Simulation summary

BaTiO3 (Amm2) (+1% uniaxial strain along [010]) was studied in HSEsol, where its calculated minimum vertical band gap equals 4.464 eV. Experiment gives unstrained BaTiO3 (tetragonal, P4mm) a smallest direct gap of 3.05 eV (single crystal, 298 K, from k^2 extrapolation, optical absorption edge).
Within DFT-PBEsol, Pt2CuAl (P4/mmm) (+3% uniaxial strain along [110], other dimensions held) is found to have a N(E) within ~0.2 eV of E_F of 0.188 states/eV per atom, an average Fermi velocity of 6.103 10⁵ m/s, an energy relative to the unstrained structure of 12.85 meV per atom and a stress along the uniaxial loading direction (positive for tension) of 9.598 GPa.
alpha-GeTe (R3m) (at 6 GPa) was studied in RPBE (remark: without LO-TO splitting), where its top zone-centre optical mode equals 119 cm^-1. In the lab, GeTe (rhombohedral ferroelectric, R3m) at ambient pressure shows a highest zone-centre phonon of 127 cm⁻¹ (Raman scattering).
Sc2AlN3 (Immm) was studied in DFT-r2SCAN, where its enthalpy of formation equals -1.86 eV atom⁻¹.
Within optB88-vdW, Fe₃MnNi₃Pd (P4mm) is found to have a magnetic moment per atom of 1.76 μB/atom.
HgPb₂Se₃ (P-3m1) was studied in PET-OMat-S (machine-learned potential) (remark: without LO-TO splitting), where its top zone-centre optical mode equals 147 cm^-1.
Ni₂PdPt (Cmmm) was studied in LAK, where its N(E) within ~0.2 eV of E_F equals 0.942 states/eV per atom, its average Fermi velocity equals 3.560 10⁵ m/s, its degree of spin polarisation around E_F equals -69.64 % and its largest atomic spin magnetic moment equals 0.989 μ_B.
Within DFT-PBE, GeMnPd₃Si (Pnma) is found to have a magnetic moment per atom of 0.58 μB/atom.
GaCdInO4 (R3m) (at 7.5 GPa) was studied in DFT-r2SCAN (remark: without LO-TO splitting), where its top zone-centre optical mode equals 662 cm^-1.
ordered W₀.₅Mo₀.₅S₁.₅Se₀.₅ (Cm) (+3% biaxial strain in the (100) plane) was studied in PBE+D3(BJ), where its energy relative to the unstrained structure equals 25.37 meV per atom and its ⟨σ_∥⟩ (tension positive) equals 7.404 GPa.
Within rSCAN, Al₂LaLuO₆ (R32) (-2.4% biaxial strain in the (0001) plane) is found to have a calculated minimum vertical band gap of 5.290 eV.
Within RPBE, wurtzite MgO is found to have a calculated bandgap energy of 3.57 eV. When MgO (Fm-3m) is measured, the band gap is 7.8 eV.
Within DFT-PBEsol, O₉Pb₃Sn₂Ti (Pm) (+1.6% biaxial strain in the (001) plane) is found to have a longest center-to-vertex distance in the Pb coordination polyhedron of 2.718 Å and a lattice strain perpendicular to the (001) planes of -1.289 %.
Within DFT (LDA), MoN₅Ti₄ (C2/m) is found to have a N(E) within ~0.2 eV of E_F of 0.377 states/eV per atom.
Within revPBE, a sheet of HfZrNbSe6 (+0.75% biaxial strain in its plane) (remark: doubtful) is found to have a N(E) within ~0.2 eV of E_F of 0.522 states/eV per atom.
Within PBE+D3(BJ), ordered In₀.₇₅Ga₀.₂₅Se₀.₅S₀.₅ (P3m1) (-3% biaxial strain in the (0001) plane) (remark: without LO-TO splitting) is found to have a top zone-centre optical mode of 304 cm^-1.
F₁₈Fe₇Sr₂ (P-1) was studied in PBE+U, where its volume equals 13.8 Å3/atom.
Within DFT (LDA), AlO₆Sc₃ (Cm) (remark: doubtful: it includes the strain energy of another functional's geometry) is found to have an enthalpy of formation of -3.78 eV atom⁻¹.
CuAu-ordered Al₀.₅Ga₀.₅N (P-4m2) was studied in DFT-PBE, where its mass density equals 4.625 g/cm3, its mean nearest-neighbor separation equals 1.923 Å, its length of lattice vector a equals 3.168 Å, its unit cell dimension c equals 4.462 Å and its mean bond length between the Al site and its 4 nearest neighbours equals 1.907 Å.
rutile O₂Ti (P4₂/mnm) (+0.5% biaxial strain in the (001) plane) was studied in Buckingham (force field), where its volume equals 10.2 Å3/atom. Experimentally, unstrained O2Ti (P42/mnm) has a volume of 10.41 Å³/atom (diffraction).
In (Fm-3m) was studied in DFT-PBEsol, where its volume equals 25.6 Å3/atom. Experimentally, In (I4/mmm) has a volume of 26.02 Å³/atom (diffraction).
L12 InMg₃ (Pm-3m) was studied in DFT-PBE, where its lowest optical-branch frequency at the BZ center (negative for an imaginary mode) equals 123.7 cm^-1.
O₆PbSrTi₂ (Fm-3m) (on the lattice of BaSrTi2O6) was studied in SevenNet-0 (machine-learned potential), where its B_0 equals 152 GPa.
SbSeTh (P4/nmm) was studied in DFT-PBEsol (remark: doubtful), where its N(E) within ~0.2 eV of E_F equals 0.430 states/eV per atom.
Within SevenNet-l3i5 (machine-learned potential), BeCl₂ (P3₁21) is found to have a volume of 21.7 Å3/atom. When BeCl2 (Ibam) is measured, the volume is 22.58 Å³/atom (diffraction).
AlB5N5P (Amm2) was studied in PBE+D3(BJ), where its volume equals 10.4 Å3/atom.
Within DFT (LDA), HfSiC2 (R3m) is found to have a volume of 12.7 Å3/atom.
CaZn2CdO4 (Pm) was studied in HSE06@PBE, where its calculated bandgap energy equals 2.40 eV.
Within DFT-r2SCAN, MgCd2ZnO4 (P3m1) is found to have a harmonic mean of the directional hole effective masses of 0.549 m_e.
ilmenite-type ZnSnO3 (R-3) was studied in DFT (LDA) (remark: doubtful: it includes the strain energy of another functional's geometry), where its total energy with respect to the R32 structure equals -3.19 meV per atom.
Within DFT-PBEsol, O₃SiZn (Ibam) (-1% biaxial strain in the (100) plane) is found to have a volume of 13.8 Å3/atom. When unstrained O3SiZn (C2/c) is measured, the volume is 11.05 Å³/atom (diffraction).
ordered Mg₀.₂₅Cd₀.₅Zn₀.₂₅Te (P3m1) was studied in DFT (LDA), where its m_e* equals 0.10 m_e.